Calculated properties

CaBiTaO5 (Pbca) by r2SCANh -> electronic part of the relative permittivity (ε_el) 4.23, wavenumber of the lowest optical phonon at the Γ point 39 cm^-1, highest Γ-point phonon frequency including LO–TO splitting 827 cm^-1
Rb2TiO3 (Cmce, #64) by HSE06 hybrid DFT -> electronic part of the relative permittivity (ε_el) 2.72, wavenumber of the lowest optical phonon at the Γ point 41 cm^-1, highest Γ-point phonon frequency including LO–TO splitting 869 cm^-1
CaLaMgTaO6 (Pc) by r2SCANh -> electronic part of the relative permittivity (ε_el) 3.99, wavenumber of the lowest optical phonon at the Γ point 83 cm^-1, highest Γ-point phonon frequency including LO–TO splitting 790 cm^-1
Sr2Ga2O5 (Pbca, #61) by HSE06 hybrid DFT -> electronic part of the relative permittivity (ε_el) 3.19, wavenumber of the lowest optical phonon at the Γ point 63 cm^-1, highest Γ-point phonon frequency including LO–TO splitting 764 cm^-1
Cu3ScS3 (R-3, #148) by r2SCAN meta-GGA -> electronic part of the relative permittivity (ε_el) 10.50, wavenumber of the lowest optical phonon at the Γ point 79 cm^-1, highest Γ-point phonon frequency including LO–TO splitting 340 cm^-1, mean polar phonon frequency 200 cm^-1
Ni2P2O7 (C2/m) by HSE06, on the structure from r2SCAN+U -> electronic part of the relative permittivity (ε_el) 3.10
AlVO3 (R-3) by HSE06, on the structure from r2SCAN+U -> electronic part of the relative permittivity (ε_el) 4.27
Ba2TiO4 (P21/c, #14) by HSE06 hybrid DFT -> electronic part of the relative permittivity (ε_el) 3.47, wavenumber of the lowest optical phonon at the Γ point 48 cm^-1, highest Γ-point phonon frequency including LO–TO splitting 838 cm^-1
wurtzite ZnTe (P63mc, #186) by HSEsol -> electronic part of the relative permittivity (ε_el) 7.32, wavenumber of the lowest optical phonon at the Γ point 42 cm^-1, highest Γ-point phonon frequency including LO–TO splitting 211 cm^-1; vs measured: ZnTe (cubic, F-43m): electronic permittivity 7.3 (300 K)
SiC4N4H10 (P21, #4) by r2SCAN meta-GGA -> electronic part of the relative permittivity (ε_el) 2.23, wavenumber of the lowest optical phonon at the Γ point 13 cm^-1, highest Γ-point phonon frequency including LO–TO splitting 3258 cm^-1, mean polar phonon frequency 21 cm^-1
ordered Bi2Te1.5S1.5 (R3m, #160) by r2SCAN meta-GGA -> electronic part of the relative permittivity (ε_el) 16.69
La10Bi8O27 (P1, #1) by r2SCAN meta-GGA -> electronic part of the relative permittivity (ε_el) 4.53, wavenumber of the lowest optical phonon at the Γ point 39 cm^-1, highest Γ-point phonon frequency including LO–TO splitting 700 cm^-1, mean polar phonon frequency 122 cm^-1
NaAg3O2 (Ibam, #72) by r2SCAN meta-GGA -> electronic part of the relative permittivity (ε_el) 6.05, wavenumber of the lowest optical phonon at the Γ point 23 cm^-1, highest Γ-point phonon frequency including LO–TO splitting 543 cm^-1
Li7W5O16 (P1, #1) by HSE06, on the structure from r2SCAN+U+rVV10 -> electronic part of the relative permittivity (ε_el) 4.85
mullite-type Al5O6(BO3) by B3LYP -> electronic part of the relative permittivity (ε_el) 2.52, wavenumber of the lowest optical phonon at the Γ point 120 cm^-1, highest Γ-point phonon frequency including LO–TO splitting 1423 cm^-1
SrMoO4 (C2/m, #12) by HSE06 hybrid DFT -> electronic part of the relative permittivity (ε_el) 2.66, wavenumber of the lowest optical phonon at the Γ point 9 cm^-1, highest Γ-point phonon frequency including LO–TO splitting 1004 cm^-1
Ba2AlV2F11 (P32, #145) by HSE06, on the structure from r2SCAN+U -> electronic part of the relative permittivity (ε_el) 2.31
CaHfBr6 (R-3) by PBE0 -> electronic part of the relative permittivity (ε_el) 3.45, wavenumber of the lowest optical phonon at the Γ point 50 cm^-1, highest Γ-point phonon frequency including LO–TO splitting 231 cm^-1
LiDyO2 (Pnma) by r2SCAN0 -> electronic part of the relative permittivity (ε_el) 3.25, wavenumber of the lowest optical phonon at the Γ point 60 cm^-1, highest Γ-point phonon frequency including LO–TO splitting 732 cm^-1
Li3Bi2(BO3)3 (P21/c) by r2SCANh -> electronic part of the relative permittivity (ε_el) 3.69, wavenumber of the lowest optical phonon at the Γ point -9 cm^-1, highest Γ-point phonon frequency including LO–TO splitting 1432 cm^-1
BaSrHfZrO6 (F-43m) by PBE0 -> electronic part of the relative permittivity (ε_el) 4.03, wavenumber of the lowest optical phonon at the Γ point -130 cm^-1, highest Γ-point phonon frequency including LO–TO splitting 845 cm^-1
LiSrN (P42/mmc, #131) by B3LYP -> electronic part of the relative permittivity (ε_el) 5.19, wavenumber of the lowest optical phonon at the Γ point 114 cm^-1, highest Γ-point phonon frequency including LO–TO splitting 631 cm^-1
Cd2O(OH)2 (P-3m1, #164) by r2SCAN meta-GGA -> electronic part of the relative permittivity (ε_el) 3.96
Bi2Ga4O9 (P21212, #18) by r2SCAN meta-GGA -> electronic part of the relative permittivity (ε_el) 4.32, wavenumber of the lowest optical phonon at the Γ point 45 cm^-1, highest Γ-point phonon frequency including LO–TO splitting 856 cm^-1, mean polar phonon frequency 138 cm^-1
NaIn(CO3)2 (R-3, #148) by r2SCAN meta-GGA -> electronic part of the relative permittivity (ε_el) 2.76, wavenumber of the lowest optical phonon at the Γ point 143 cm^-1, highest Γ-point phonon frequency including LO–TO splitting 1574 cm^-1, mean polar phonon frequency 186 cm^-1
Sr4Cu2O7 (P21/c, #14) by HSE06 hybrid DFT -> electronic part of the relative permittivity (ε_el) 4.76, wavenumber of the lowest optical phonon at the Γ point 89 cm^-1, highest Γ-point phonon frequency including LO–TO splitting 748 cm^-1
ordered Ga0.5Al0.5N (Pna21, #33) by r2SCAN meta-GGA -> electronic part of the relative permittivity (ε_el) 4.75, wavenumber of the lowest optical phonon at the Γ point 164 cm^-1, highest Γ-point phonon frequency including LO–TO splitting 851 cm^-1, dielectric factor 1/ε∞ − 1/ε0 in the Fröhlich coupling 0.0989; vs measured: Ga0.5Al0.5N (alloy, P63mc): electronic permittivity 4.4 (film, in the basal plane, infrared ellipsometry)
Ba3MoO6 (P21/c, #14) by r2SCAN+U -> electronic part of the relative permittivity (ε_el) 4.43, lowest optic-mode frequency ω_opt,min 56 cm^-1, highest Γ-point phonon frequency including LO–TO splitting 756 cm^-1, negative-permittivity bandwidth in the 770–1250 cm⁻¹ range 0 cm^-1
Ba3Lu4O9 (R3, #146) by r2SCAN meta-GGA -> electronic part of the relative permittivity (ε_el) 4.01, wavenumber of the lowest optical phonon at the Γ point 34 cm^-1, highest Γ-point phonon frequency including LO–TO splitting 685 cm^-1, mean polar phonon frequency 51 cm^-1
Ag2S3 (Fdd2, #43) by HSE06 hybrid DFT -> electronic part of the relative permittivity (ε_el) 4.96, wavenumber of the lowest optical phonon at the Γ point 21 cm^-1, highest Γ-point phonon frequency including LO–TO splitting 488 cm^-1
alpha-LaB3O6 by r2SCANh -> electronic part of the relative permittivity (ε_el) 3.06, wavenumber of the lowest optical phonon at the Γ point 107 cm^-1, highest Γ-point phonon frequency including LO–TO splitting 1571 cm^-1
Mn2GaPaO6 (R3) by HSE06, on the structure from r2SCAN -> electronic part of the relative permittivity (ε_el) 4.31